DFT results

H16 Na2 O12 S1 (P-1) by PET-OMat-S+D3(BJ) (machine-learned potential) -> cell volume per atom 8.5 Å3/atom; vs measured: volume 8.45 Å³/atom (293 K, diffraction)
Ca4Sb2S (I-42d), +0.5% biaxial strain in the (001) plane by HSE12s -> calculated E_g^dir 1.742 eV
MgYNO (Pca21), on the lattice of MgLaNO by PBEsol -> average electron effective mass 0.37 m0
C18H10Cl2Sb2O4 (P21/c) by r²SCAN+D3(BJ) -> N(E) within ~0.4 eV of E_F 0.056 states/eV per atom
Be2 Cd5 S1 Te6 (Cm) by PET-OMat-S+D3(BJ) (machine-learned potential) -> incompressibility 47 GPa
Co4 Ga2 Ir1 Ni1 (R-3m) by r2SCAN -> cell volume per atom 12.0 Å3/atom
O6 Sr1 Ta2 (C2/m), +1.5% biaxial strain in the (100) plane, other dimensions held by BEEF-vdW -> calculated E_gap 4.13 eV; vs measured: unstrained O6 Sr1 Ta2 (orthorhombic, Pnma): band gap 4.4 eV
RbRhS2 (R-3m) by r2SCAN -> second-order elastic constant C33 98.49 GPa, second-order elastic constant C44 37.57 GPa, ν_VRH 0.267, polycrystalline longitudinal sound velocity 4.991 km s⁻¹, polycrystalline transverse sound velocity 2.814 km s⁻¹, Debye temperature derived from elastic moduli 337.4 K